First-principles data

PBE+U predicts that RbNiBiF6 (#74) has an average volume per atom of 19.3 Å³ per atom.
SevenNet-l3i5 (machine-learned potential) gives perovskite-type Mn4C ((111) biaxial strain, ε_∥ = -3%, ε_⊥ = 0) an energy difference ΔE with respect to the unstrained lattice of 15.73 meV atom⁻¹ and an average in-plane stress (tensile positive) of -9.791 GPa.
r2SCAN+rVV10 predicts that GeSb2S4 (#166) (biaxially strained by +0.5% in the (0001) plane) has a cell length a of 3.468 Å, a unit cell dimension c of 45.84 Å, a ρ of 4.636 g/cm3, an average nearest-neighbor distance ⟨d_NN⟩ of 2.527 Å, a minimum first-shell coordination distance d_min of Ge of 2.426 Å and a maximum first-shell Ge–neighbour separation r_max of 2.426 Å.
PBE+D3(BJ) gives Mg3Cd3S5Se (#156) (+2.25% [1-100]/[11-20] shear strain) a theoretical band gap of 1.75 eV.
DFT-r2SCAN predicts that TiNbCo6 (#187) (remark: doubtful) has a density of states within about 0.2 eV of the Fermi energy of 1.034 states/eV per atom, a spin polarization around the Fermi energy of -74.70 % and a maximum atom-resolved spin moment of 1.148 μB.
rev-vdW-DF2 predicts that SnCdO2 (Cmc21) has a formation energy per atom of -1.25 eV/atom.
GW (G₀W₀@PBE) gives antifluorite Li2S (Fm-3m) a theoretical band gap of 5.09 eV.
DFT-r2SCAN gives ZrTi2N2O (#107) (biaxially strained by +0.5% in the (100) plane) an average volume per atom of 10.6 Å³ per atom.
GW (G₀W₀@PBE) predicts that HfPtSi (#216) has a theoretical band gap of 1.63 eV.
DFT-PBEsol predicts that cubic PbTiO3 has a bulk elastic modulus of 193 GPa. Measurements on PbTiO3 (tetragonal perovskite, P4mm) find a bulk modulus of 88 GPa (single crystal, Brillouin light scattering).
r2SCAN+D3(BJ) predicts that AuBiCl4 (#65) has an electron effective mass of 0.46 m0.
DFT-PBE predicts that SrHfSb2Se2 (#99) has an average volume per atom of 26.4 Å³ per atom.
SevenNet-0 (machine-learned potential) predicts that Mg2ZnO3 (P-3m1) (-3% uniaxial strain along [0001]) (remark: without LO-TO splitting) has an ω_max(Γ) of 604 1/cm.
DFT-PBEsol predicts that Cd2HgZnS4 (#156) (uniaxial [11-20] strain of -1%) has a mean transverse strain ε_trans of 0.343 %.
revTPSS gives Pt2NiCd (C2/m) a density of states within about 0.2 eV of the Fermi energy of 1.013 states/eV per atom and a mean Fermi speed of 3.253 10⁵ m/s.
PBE+U gives Ca3BiNiO6 (#15) a net magnetic moment μ of 0.09 μB/atom.
SevenNet-0 (machine-learned potential) gives TaIrCoAl (P4mm) (remark: without LO-TO splitting) an ω_max(Γ) of 309 1/cm.
MACE-MPA-0 (machine-learned potential) gives NiAs-type CrSb (P63/mmc) (started as Pnma) an energy relative to the P63/mmc phase of 0.00 meV atom⁻¹.
DFT-PBEsol gives LaCdGa (#187) an average volume per atom of 24.3 Å³ per atom.
PBE+SOC gives beta-NiAl a density of states within about 0.2 eV of the Fermi energy of 0.430 states/eV per atom.
PET-OMAD-S (machine-learned potential) gives NbP (I41md) (-0.8% biaxial strain in the (001) plane) an average volume per atom of 15.5 Å³ per atom.
rigid-ion Morse (force field) predicts that SrAl2SnO6 (#123) has a Voigt–Reuss–Hill shear modulus of 72.53 GPa, a Young's modulus E in the Hill approximation of 193.7 GPa, an elastic stiffness c11 of 238.9 GPa, an elastic stiffness c12 of 206.4 GPa, an elastic stiffness c13 of 137.7 GPa and an elastic stiffness c33 of 320.4 GPa.
DFT (LDA) predicts that Ta2VC2 (R-3m) has a density of states at the Fermi level of 0.339 states/eV per atom.
SevenNet-0 (machine-learned potential) predicts that InS (#140) (uniaxial [001] strain of +1.5%) has an average volume per atom of 26.3 Å³ per atom. In the lab, unstrained InS (Pnnm) shows a volume of 23.29 Å³/atom (diffraction).
PET-OMAD-S (machine-learned potential) gives InLiO (#123) (biaxially strained by +1.5% in the (110) plane) an average volume per atom of 13.4 Å³ per atom.
MACE-MPA-0 (machine-learned potential) gives ordered Si0.5Ge0.5 (#156) (biaxially strained by +1.5% in the (11-20) plane) an energy difference ΔE with respect to the unstrained lattice of 4.822 meV atom⁻¹ and an average in-plane stress (tensile positive) of 2.311 GPa.
PBE+U gives Ge2ZrTiO6 (#225) an electron effective mass of 0.29 m0.
DFT-PBE predicts that hcp Ag (P63/mmc) (-1.5% biaxial strain in the (0001) plane) has an ε_⊥ (normal to the (0001) plane) of 1.262 %.
DFT-PBE predicts that GeYSbSe4 (#119) has an average volume per atom of 27.1 Å³ per atom.
DFT-PBEsol predicts that InAlPAs (#25) (uniaxially strained by +1% along [001], zero transverse strain) has a theoretical band gap of 0.95 eV.
PBE+D3(BJ) gives InGa3Te4 (P3m1) a ρ of 5.564 g/cm3, an average nearest-neighbor distance ⟨d_NN⟩ of 2.627 Å, a cell length a of 4.124 Å, a unit cell dimension c of 16.90 Å and a mean distance d_avg of the 3 nearest atoms from the Te site of 2.724 Å.
CHGNet 0.3.0 (machine-learned potential) gives Ag5CuGaSn (#25) (uniaxial [100] strain of +0.75%) an average volume per atom of 17.8 Å³ per atom.